Computed values

Lu$_6$TeO$_{12}$ in R$\bar{3}$, #148; rev-vdW-DF2; enthalpy of formation -3.31 eV/atom
4Ha-tantalum diselenide; HSE06+D3(BJ) (remark: doubtful: it includes the strain energy of another functional's geometry); enthalpy of formation -0.91 eV/atom
Al5P3As2 in C2; HSE06 (remark: doubtful: it includes the strain energy of another functional's geometry); enthalpy of formation -0.69 eV/atom
Cd$_3$Hg$_3$SeTe$_5$ in Cm, #8; PBEsol+D3(BJ) (remark: doubtful: it includes the strain energy of another functional's geometry); enthalpy of formation -0.17 eV/atom
LiCu2TaSe3S in Cm; HSE06; enthalpy of formation -0.86 eV/atom
Si$_4$CGe$_3$ in I$\bar{4}$2m, #121; SG4 (remark: doubtful: it includes the strain energy of another functional's geometry); enthalpy of formation 0.09 eV/atom
Zr$_4$GaC$_2$P in P$\bar{6}$m2, #187; SCAN (remark: doubtful: it includes the strain energy of another functional's geometry); enthalpy of formation -1.05 eV/atom
SmNbO$_4$ (samarium niobate) in C2/c, #15; r2SCAN (remark: doubtful: it includes the strain energy of another functional's geometry); enthalpy of formation -3.35 eV/atom
C49 titanium disilicide; PET-OMat-S (machine-learned potential); enthalpy of formation -0.56 eV/atom [observed: TiSi2 (Fddd): formation enthalpy -160 kJ/mol (mass spectrometry)]
Mn$_6$InGa$_3$Al$_2$ intermetallic in Cm, #8; PBEsol; enthalpy of formation -0.09 eV/atom
1T-titanium ditelluride in P$\bar{3}$m1, #164, ultrathin sheet, 1 layer; LDA; enthalpy of formation -0.68 eV/atom
CuSn4 in Ccce; PET-OMAD-S (machine-learned potential); enthalpy of formation -0.01 eV/atom
La3RhSe2 in I4/mmm; PBEsol; enthalpy of formation -1.50 eV/atom
mercury indium lead bromide (HgIn$_2$PbBr$_4$) in C2/m, #12; LDA (remark: doubtful: it relaxed to a cell whose proportions differ from the given one's by over 8%); enthalpy of formation -0.93 eV/atom
In3Ga3PAs5 in P1; PBEsol; enthalpy of formation -0.24 eV/atom
Sc$_3$Ni$_3$Li$_2$ZnAl$_3$ in Imm2, #44; PBEsol; enthalpy of formation -0.47 eV/atom
RbK₂I₃ in #164; WC (remark: doubtful: it includes the strain energy of another functional's geometry); enthalpy of formation -1.77 eV/atom
MnAuO3 in P21/m; HSE06 (remark: not the ground state; doubtful: it includes the strain energy of another functional's geometry); enthalpy of formation -0.91 eV/atom
Ca6ZnAl in I4/mmm; r2SCAN; enthalpy of formation -0.12 eV/atom
Sr$_4$Cu$_2$Al$_3$ intermetallic in C2/m, #12; BEEF-vdW (remark: doubtful: it includes the strain energy of another functional's geometry); enthalpy of formation -0.14 eV/atom
NbW$_3$Rh$_4$Ni$_8$ intermetallic in I4/mmm, #139; HSE06; enthalpy of formation -0.04 eV/atom
calcium palladium aluminum germanide (Ca$_3$PdAl$_3$Ge$_2$) in P$\bar{6}$2m, #189; MACE-MPA-0 (machine-learned potential); enthalpy of formation -0.64 eV/atom
yttrium molybdenum copper oxide (YMo$_4$Cu$_3$O$_{12}$) in Im$\bar{3}$, #204; r2SCAN; enthalpy of formation -1.84 eV/atom
Nb2Ir2In in P4/mbm; BEEF-vdW; enthalpy of formation -0.37 eV/atom
calcium bismuth oxide (CaBi$_2$O$_6$) in P$\bar{3}$1m, #162; SCAN+rVV10 (remark: doubtful: it includes the strain energy of another functional's geometry); enthalpy of formation -1.46 eV/atom
BaMgS2O8 in R-3; rMS-RPBEl (remark: doubtful: it includes the strain energy of another functional's geometry); enthalpy of formation -1.97 eV/atom
Cr2GaC in R-3m; PBEsol; enthalpy of formation -0.15 eV/atom
HfTi2MoN4 in P-3m1; HSE06 (remark: doubtful: it includes the strain energy of another functional's geometry); enthalpy of formation -1.18 eV/atom
vanadium nickel telluride (VNi$_2$Te$_3$) in P2$_1$/m, #11, ultrathin sheet, 1 layer; SOGGA (remark: doubtful: it includes the strain energy of another functional's geometry); enthalpy of formation -0.30 eV/atom
Ag$_2$Se$_2$S in C2/m, #12; r2SCAN; enthalpy of formation -0.03 eV/atom
yttrium bismuth oxide (YBiO$_3$) in R3c, #161; MACE-MPA-0+D3(BJ) (machine-learned potential); enthalpy of formation -2.60 eV/atom
TaPt$_4$ intermetallic in I4/m, #87; HSE06 (remark: doubtful: it includes the strain energy of another functional's geometry); enthalpy of formation -0.68 eV/atom